First-principles data

NaMnSn2F11 [C2/m, no. 12]
functional: DFT (r2SCAN)
largest spin moment on one atom: 4.630 μB

hexagonal CuZnS$_{2}$ [P$\bar{6}$m2]
functional: hybrid DFT (HSE06)
remark: doubtful: a missing or small moment may come from starting with too little spin, or none
largest spin moment on one atom: 0.001 μB

orthorhombic SrMnGe$_{2}$O$_{7}$ [Cmcm]
functional: PBE+U
largest spin moment on one atom: 2.750 μB

rhombohedral Li$_{4}$ScCo$_{3}$O$_{8}$ [R$\bar{3}$m]
functional: PBE+U
largest spin moment on one atom: 0.000 μB

tetragonal PbFeCr$_{4}$O$_{8}$ [I$\bar{4}$m2]
functional: PBE+U
largest spin moment on one atom: 3.730 μB

rhombohedral Bi$_{2}$FeInO$_{6}$ [R3]
functional: LDA+U
largest spin moment on one atom: 4.134 μB

V$_{2}$Se$_{3}$Te, freestanding sheet, in-plane strain: +2.4%, biaxial
functional: DFT (PBE)
largest spin moment on one atom: 1.013 μB
energy relative to the unstrained cell: 11.52 meV/atom
mean in-plane stress, positive in tension: 2.232 N/m

CoCl2, sheet, +1.2% biaxial strain in its plane
functional: LDA (VWN)+U
largest spin moment on one atom: 2.649 μB

Mn2SeTe [P-6m2]
functional: revPBE
largest spin moment on one atom: 4.098 μB

rhombohedral sodium ferrite (NaFeO$_{2}$) [R$\bar{3}$m], +1.6% uniaxial deformation along [0001]
functional: DFT (r2SCAN)
largest spin moment on one atom: 3.853 μB
expt.: unstrained NaFeO2 (β, Pna21): ordered moment = 4.2 μB (for Fe, 290 K)

cubic BaPbFeBiO$_{6}$ [F$\bar{4}$3m], in the ferromagnetic phase
functional: HSEsol
largest spin moment on one atom: 3.298 μB

Cr$_{3}$CoS$_{4}$Br$_{4}$, freestanding sheet, uniaxial ε = -1.2% along the shortest lattice translation
functional: hybrid DFT (HSE06)
largest spin moment on one atom: 3.000 μB

trigonal FeAlNP [P3m1]
functional: hybrid DFT (HSE06)
remark: not the ground state
largest spin moment on one atom: 3.947 μB

monoclinic Mg$_{2}$IrNiO$_{6}$ [P2$_{1}$/c]
functional: PBE+U
largest spin moment on one atom: 1.700 μB

rhombohedral Zr$_{2}$V$_{3}$N$_{5}$ [R$\bar{3}$m], under uniaxial strain of -2.25% in the [0001] direction, other dimensions fixed
functional: DFT (PBE)
remark: doubtful
largest spin moment on one atom: 0.000 μB

monoclinic Ca$_{2}$V$_{2}$CrO$_{8}$ [C2/m]
functional: DFT (r2SCAN)
largest spin moment on one atom: 2.820 μB

rhombohedral PbMnO$_{2}$ [R$\bar{3}$m]
functional: DFT (PBE)
largest spin moment on one atom: 3.683 μB

hexagonal ScCuMn$_{3}$O$_{8}$ [P6$_{3}$mc]
functional: DFT (r2SCAN)
largest spin moment on one atom: 3.060 μB

cubic Cs$_{2}$MoHgF$_{6}$ [Fm$\bar{3}$m]
functional: DFT-LDA
largest spin moment on one atom: 1.850 μB

triclinic La$_{3}$Co$_{5}$GeO$_{14}$ [P1]
functional: DFT (r2SCAN)
largest spin moment on one atom: 2.920 μB

Fe4NiCdO8 [R3m, no. 160], lattice fixed to that of MgNiFe4O8
functional: DFT (r2SCAN)
largest spin moment on one atom: 4.145 μB

Cs3MnCo2F9 [P63/mmc]
functional: PBE+U
largest spin moment on one atom: 4.660 μB

tetragonal Ru$_{2}$PtCoAl [I4mm]
functional: DFT (PBEsol)
remark: doubtful
largest spin moment on one atom: 1.472 μB

monoclinic Rb$_{2}$VCrF$_{8}$ [P2/c]
functional: DFT (r2SCAN)
largest spin moment on one atom: 2.880 μB

monoclinic Co$_{2}$WMoO$_{8}$ [P2], -1.2% uniaxial deformation along [100]
functional: PBEsol+U
largest spin moment on one atom: 2.697 μB

cubic Rb$_{2}$KFeF$_{6}$
functional: PBE+U
largest spin moment on one atom: 4.328 μB

orthorhombic Ti$_{2}$TaVS$_{8}$ [Cmm2], (100) plane strained biaxially by +1.5%
functional: hybrid DFT (HSE06)
largest spin moment on one atom: 1.697 μB

hexagonal Co$_{3}$Ni$_{11}$As$_{4}$P$_{3}$ [P$\bar{6}$]
functional: DFT (PBE)
largest spin moment on one atom: 0.000 μB

tetragonal BaMnSb$_{2}$ [I4/mmm], -1.5% uniaxial deformation along [110]
functional: AM05
largest spin moment on one atom: 4.056 μB
expt.: BaMnSb2 (I4/mmm): ordered moment = 3.95 μB (for Mn, at 4 K, by neutron diffraction, on a single crystal)

Rb3FeF5 [P4/mbm]
functional: DFT (r2SCAN)
largest spin moment on one atom: 3.700 μB

rhombohedral Bi$_{2}$CoFeO$_{6}$ [R3]
functional: RPBE
largest spin moment on one atom: 3.521 μB

tetragonal MnPt$_{6}$Si [P4/mmm]
functional: RPBE
remark: not the ground state; doubtful
largest spin moment on one atom: 3.789 μB